Computed values

compound; space group; case; measured; method; cell volume per atom [Å^3/atom]
MgV2O4; Imma; -; MgV2O4 (Fd-3m): volume 10.66 Å³/atom (diffraction); DFT (PBE); 10.7
Janus SnSSe; P3m1; +0.5% isotropic strain within the (0001) plane; -; r2SCAN+D3(BJ); 24.7
LiYTe2; R3m; -; -; r2SCAN meta-GGA; 37.3
IrCuAl5; Cm; -; -; SevenNet-l3i5 (machine-learned potential); 15.1